Computed values

formula; space group; case; functional; calculated bandgap [eV]; lab value
BaSnO2; P4mm; biaxially strained by -0.75% in the (001) plane; HSE03; 1.46; -
berlinite (AlPO4); -; under uniaxial strain of +3% in the [11-20] direction; GGA-PBEsol; 5.57; unstrained AlPO4 (phase not stated): optical gap 8.1 eV
trigonal Se; P3221; biaxially strained by +1.6% in the (10-10) plane; vdW-DF-cx; 0.22; unstrained Se (hexagonal selenium, P3121): band gap 1.8 eV (quoted experimental value)
Cs2SnI6; Fm-3m; +1% uniaxial strain along [111]; HSE06@PBE; 0.98; -
ZrGeSi2O8; C2; biaxially strained by -1.5% in the (100) plane; HSE06@PBE; 6.30; -
ZrSiC2; R3m; under uniaxial strain of +2.25% in the [0001] direction, other dimensions fixed; DFT-LDA; 0.84; -
SnSi4Ge5; I-4m2; -; HSE; 0.89; -
PdNi3; Cmmm; under uniaxial strain of +1% in the [001] direction, other dimensions fixed; PW91; 0.00; -
MgZn; P-6m2; -; DFT-LDA; 0.00; MgZn (phase not stated): band gap 0 eV (metallic, no gap)
HfO2; P42/nmc; biaxially strained by -3% in the (001) plane; HSE06@PBE; 6.39; unstrained HfO2 (phase not stated): band gap 5.8 eV (approximate)
Cs2Ge2Cl3Br3; P-4m2; at p = 1.5 GPa; HSE; 1.08; -
Zn2STe; P-4m2; biaxially strained by -2% in the (001) plane; GW (G0W0 from PBE); 1.52; unstrained ZnS0.5Te0.5 (alloy): band gap 2.36 eV
BaPbZr2O6; Pmm2; -; GW (G0W0 from PBE); 4.49; -
Li2MgSnGe2; R3m; -; GGA-PBE; 0.00; -
Pb3SnS2Te2; P4/mmm; -; GGA-PBEsol; 0.00; -
Y3AlP4; Pm-3m; -; HSEsol; 0.00; -